{"compound": "SiC", "space_group": "Imm2, no. 44", "system": "+2.25% isotropic strain within the (010) plane", "method": "Tersoff (force field)", "remark": "doubtful: it relaxed to a cell whose proportions differ from the given one's by over 8%", "average volume per atom [A^3/atom]": 10.7, "expt.": "unstrained SiC (R3m): volume 10.33 Å³/atom (diffraction)"}
{"compound": "TiV3Rh2Pt2", "space_group": "Fmmm, no. 69", "method": "MACE-MPA-0 (machine-learned potential)", "average volume per atom [A^3/atom]": 14.3}
{"compound": "BeMg3S2Se2", "space_group": "R3m, no. 160", "method": "PET-OMAD-S (machine-learned potential)", "average volume per atom [A^3/atom]": 22.0}
{"compound": "CdYAuGa", "space_group": "F-43m, no. 216", "method": "HSE06", "average volume per atom [A^3/atom]": 20.7}
{"compound": "MgZn3S4", "space_group": "P-4m2, no. 115", "method": "PBEsol", "average volume per atom [A^3/atom]": 20.0}
{"compound": "W3Mn", "space_group": "Fm-3m, no. 225", "method": "OFR2", "average volume per atom [A^3/atom]": 14.7}
{"compound": "Ga3P2As", "space_group": "P3m1", "system": "+1.5% biaxial strain in the (0001) plane", "method": "MACE-MPA-0+D3(BJ) (machine-learned potential)", "average volume per atom [A^3/atom]": 21.5}
{"compound": "V5WC3", "space_group": "P3m1, no. 156", "method": "r2SCAN+SOC", "average volume per atom [A^3/atom]": 11.1}